{"compound": "Ga5AlPAs5", "space_group": "P3m1", "system": "+1.5% uniaxial strain along [1-100]", "method": "GFN1-xTB (tight binding)", "average volume per atom [A^3/atom]": 23.6}
{"compound": "ordered Ge0.2Si0.8C", "space_group": "P3m1, #156", "method": "GFN1-xTB (tight binding)", "CBM effective mass [m_0]": 0.71}
{"compound": "Sr2TiMoO6", "space_group": "I4/m, #87", "system": "+2% (110) biaxial strain", "method": "r2SCAN", "remark": "doubtful", "energy difference ΔE with respect to the unstrained lattice [meV/atom]": 10.16, "average in-plane stress (tensile positive) [GPa]": 6.484}
{"compound": "ZnSe", "space_group": "P4/nmm", "experiment": "ZnSe (F-43m): volume = 22.76 Å³/atom (diffraction)", "method": "PBE+D3(BJ)", "average volume per atom [A^3/atom]": 21.4}
{"compound": "In3NPAs", "space_group": "P3m1, #156", "method": "PBEsol", "remark": "doubtful: it includes the strain energy of another functional's geometry", "enthalpy of formation [eV/atom]": 0.05}
{"compound": "2H-WTe2", "space_group": "P63/mmc", "method": "GW (G₀W₀@PBE)", "calculated minimum vertical band gap [eV]": 1.449}
{"compound": "Al4As3", "space_group": "R-3m", "method": "PBEsol", "mean density of states in a window of roughly ±0.2 eV centred on E_F [states/eV per atom]": 0.293}
{"compound": "scandium chromite (ScCrO3)", "space_group": "R3c, #161", "system": "(0001)-layered antiferromagnetic order", "experiment": "ScCrO3 (Pnma): ordered moment = 2.7 μB (for Cr, at 1.5 K, by neutron diffraction, on a powder)", "method": "PBE", "maximum atom-resolved spin moment [μ_B]": 2.637, "energy relative to the FM-initialized state [meV per Cr atom]": -11.94}
{"compound": "In4GaAlSb6", "space_group": "P3m1, #156", "method": "RPBE", "remark": "doubtful: it includes the strain energy of another functional's geometry", "enthalpy of formation [eV/atom]": -0.11}
{"compound": "Zn3SSeTe", "space_group": "Imm2", "method": "PET-OMat-S (machine-learned potential)", "shear modulus (VRH average) [GPa]": 26.14, "polycrystalline Young's modulus (Hill) [GPa]": 67.55, "Poisson's ratio (Voigt–Reuss–Hill average)": 0.292, "polycrystalline longitudinal sound velocity [km/s]": 4.240, "polycrystalline shear wave velocity [km/s]": 2.298, "Debye temperature from elastic constants [K]": 263.6}
{"compound": "TiWO5", "space_group": "Amm2, #38", "system": "(001) biaxial strain, ε_∥ = -3.6%, ε_⊥ = 0", "method": "PET-OMat-S (machine-learned potential)", "energy difference ΔE with respect to the unstrained lattice [meV/atom]": 66.95, "average in-plane stress (tensile positive) [GPa]": -24.11}
{"compound": "rhombohedral barium metatitanate", "space_group": "R3m, #160", "method": "RPBE", "directional harmonic mean hole mass ⟨1/m_h*⟩⁻¹ [m_0]": 1.620}
{"compound": "Mg2ZnCl6", "system": "ultrathin sheet", "method": "PBE", "E_vac − E_CBM [eV]": 3.22}
{"compound": "Ta3WC4", "space_group": "C2/c, #15", "method": "LDA", "a [angstrom]": 10.76, "b-axis lattice constant [angstrom]": 6.237, "c lattice constant [angstrom]": 5.388, "ρ_calc [g/cm3]": 15.09, "average nearest-neighbour interatomic distance [angstrom]": 2.184, "lattice angle β of the conventional cell [degrees]": 109.5}
{"compound": "SnPtCo2O4", "space_group": "C2/m, #12", "system": "+1.6% (001) biaxial strain", "method": "PBEsol", "a [angstrom]": 12.66, "b-axis lattice constant [angstrom]": 2.946, "c lattice constant [angstrom]": 4.763, "ρ_calc [g/cm3]": 9.362, "average nearest-neighbour interatomic distance [angstrom]": 1.953, "shortest Co–X distance (X in the first shell) [angstrom]": 1.872}
{"compound": "Cu2InSb", "space_group": "P4/mmm, #123", "system": "in the unit cell of Ag2InSb", "method": "PBE", "remark": "doubtful", "mean density of states in a window of roughly ±0.2 eV centred on E_F [states/eV per atom]": 0.448}
{"compound": "AuAlTe2", "space_group": "P3m1, #156", "system": "-3.6% (0001) biaxial strain", "method": "PBEsol", "a [angstrom]": 4.268, "c lattice constant [angstrom]": 7.348, "ρ_calc [g/cm3]": 6.863, "average nearest-neighbour interatomic distance [angstrom]": 2.612, "shortest Al–X distance (X in the first shell) [angstrom]": 2.555, "distance from aluminum to the furthest atom in its first coordination sphere [angstrom]": 2.716}
{"compound": "nickel monotelluride (NiTe)", "system": "ultrathin sheet, in-plane ε_xx = ε_yy = +2.4%", "method": "PBE", "WF [eV]": 4.42}
{"compound": "demicheleite-(Br) (bismuth thiobromide)", "space_group": "Pnma, #62", "system": "-1.5% (100) biaxial strain", "method": "PET-OMAD-S+D3(BJ) (machine-learned potential)", "energy difference ΔE with respect to the unstrained lattice [meV/atom]": 2.588, "average in-plane stress (tensile positive) [GPa]": -1.161}
{"compound": "PdInSi", "space_group": "I4mm, #107", "method": "r2SCAN", "remark": "doubtful", "⟨v_F⟩ [10⁵ m/s]": 9.534}
{"compound": "L12 LaPd3", "experiment": "volume = 18.89 Å³/atom (diffraction)", "method": "LDA", "average volume per atom [A^3/atom]": 17.4}
{"compound": "Cd3BN3", "space_group": "P4/mmm, #123", "system": "uniaxial strain ∥ [100]: +2%, transverse dimensions constant", "method": "r2SCAN", "mean density of states in a window of roughly ±0.2 eV centred on E_F [states/eV per atom]": 0.080, "energy difference ΔE with respect to the unstrained lattice [meV/atom]": 3.345, "applied uniaxial stress (σ > 0 for tension) [GPa]": 3.931}
{"compound": "BaMoS4", "space_group": "I41/a, #88", "system": "uniaxial strain ∥ [001]: -3%, transverse dimensions constant", "method": "PET-MAD-S 1.6+D3(BJ) (machine-learned potential)", "energy difference ΔE with respect to the unstrained lattice [meV/atom]": 4.409, "applied uniaxial stress (σ > 0 for tension) [GPa]": -1.774}
{"compound": "Li3BiNi2O6", "space_group": "C2/m, #12", "method": "PBE+U", "average volume per atom [A^3/atom]": 10.1}